First-principles data

Compound, Space group, System, experiment, Method, Remark, Result
S3V2, R-3c, -, -, MACE-MPA-0 (machine-learned potential), -, E_f -0.9 eV atom⁻¹
Be2Hg2MgSe3Te2, Cm, -, -, GGA-PBEsol, -, strong-absorption onset (α = 10 μm⁻¹) 2.019 eV; reflectivity at 589 nm 33.74 %; 589 nm refractive index 3.670; optical extinction coefficient at a wavelength of 589 nm 0.588; 193 nm refractive index 1.718; optical extinction coefficient at a wavelength of 193 nm 2.216
AuCo2Zr2, P4/mbm, "(101)-oriented surface, 10.3 Å film", -, EV93, -, workfunction 3.1 eV
MoO5V, P4/n, -, -, r2SCAN meta-GGA, doubtful, net spin moment 0.1 μ_B/atom
CuSc2Se, Cmcm, -, -, r2SCAN meta-GGA, -, DOS near EF (about ±0.2 eV) 0.575 states/eV per atom
LaScO3, P-6m2, "(11-20) surface, 14.8 Å film", bulk LaScO3 (Pnma): band gap 6.0 eV (onset of optical conductivity), HISS, -, calculated energy gap 2.3 eV
ordered Ge0.75Si0.25, Pmma, "gallium atom occupying a germanium lattice site (site 3 of 3), 1 in 24", -, DFT-LDA, doubtful: it includes the strain energy of another functional's geometry, substitutional energy 0.4 eV
GaBN2, P3m1, "(11-20) surface, 7.2 Å film", -, mTASK, -, calculated energy gap 3.3 eV
K3F2Br, Immm, -, -, HSE06 hybrid DFT, -, calculated largest energy gap near the Fermi level 5.840 eV; calculated energy gap between occupied and unoccupied states 5.840 eV
AgCaLaSi3, Fmmm, "arsenic atom occupying a silicon lattice site (site 1 of 2), 1 in 12", -, BEEF-vdW, -, DOS near EF (about ±0.4 eV) 0.411 states/eV per atom
NbSe5, Cmcm, -, -, r²SCAN+D3(BJ), -, E_f -0.5 eV atom⁻¹
HfRuSb, F-43m, "(110) surface, 4.4 Å film", -, HISS, -, workfunction 4.1 eV